First-principles data

According to GFN1-xTB (tight binding), hexagonal diamond Si (P6_3/mmc) (uniaxial strain ε = +1% along [0001]) (remark: without LO-TO splitting) has a top zone-centre optical mode of 436 1/cm. Experimentally, unstrained Si (4-layer polytype, P63/mmc) has a highest zone-centre phonon of 516 cm⁻¹ (powder, Raman at room temperature).
At the optB88-vdW level, trigonal Zr4S2Se5Te (P3m1) shows a calculated electronic band gap of 0.00 eV.
According to PBEsol, monoclinic Sr2ZrPbO6 (Pm) has an enthalpy of formation of -2.47 eV per atom.
According to PET-OMat-S (machine-learned potential), orthorhombic NbV2C (Cmcm) has a Hill-averaged shear modulus GH of 137.2 GPa, a Hill Young's modulus EH of 347.5 GPa, a VRH Poisson's ratio of 0.266, an isotropic aggregate VP of 7.767 km s⁻¹, an aggregate shear-wave velocity VS of 4.386 km s⁻¹ and a Debye temperature derived from elastic moduli of 633.8 K.
According to optB88-vdW, HfSnSe2Te2 (P3m1) has an enthalpy of formation of -0.68 eV per atom.
At the DD-PBE0+SOC level, monoclinic BaV2O6 (C2/m) shows a calculated lowest direct band-gap energy E_dir of 5.687 eV.
According to HSE06, monoclinic Zn6S5Te (Cm) (uniaxial [010] strain of +2%, laterally clamped) (remark: without LO-TO splitting) has a top zone-centre optical mode of 328 1/cm.
At the HSE06 level, monoclinic Ni2InF8 (C2/m) (remark: not the ground state) shows a magnetic moment of 0.27 μ_B/atom.
At the LDA level, MgZnCdHgSe4 (I-4) shows a calculated electronic band gap of 0.76 eV.
At the evGW0@PBEsol level, NaBrF2 (P63/mmc) (at 12 GPa) shows a calculated electronic band gap of 4.46 eV.
At the PBEsol level, monoclinic InBiO4 (P2/c) (remark: without LO-TO splitting) shows a top zone-centre optical mode of 638 1/cm.
At the r²SCAN level, rhombohedral Li4CuBr5 (R3m) shows a V/N of 24.4 Å³ per atom.
At the RS-DDH level, rhombohedral MgZnSe2 (R3m) (-3.6% biaxial (0001) strain at constant perpendicular cell length) shows a calculated electronic band gap of 3.15 eV.
According to r²SCAN+D3(BJ)-ATM, tetragonal AgCuMgSiSe4 (I-4) has an effective mass of electrons of 0.16 m_e.
According to PBEsol+DMFT, ZrMoSe3Te (P3m1) (at 4 GPa) has a largest screened d-shell local moment in the paramagnetic phase of 0.000 μ_B, a maximum instantaneous local moment of a d shell of 1.776 μ_B and an effective mass enhancement of 1.003.
At the HSE06 level, tetragonal WRh2Ni (I4/mmm) shows a calculated electronic band gap of 0.00 eV.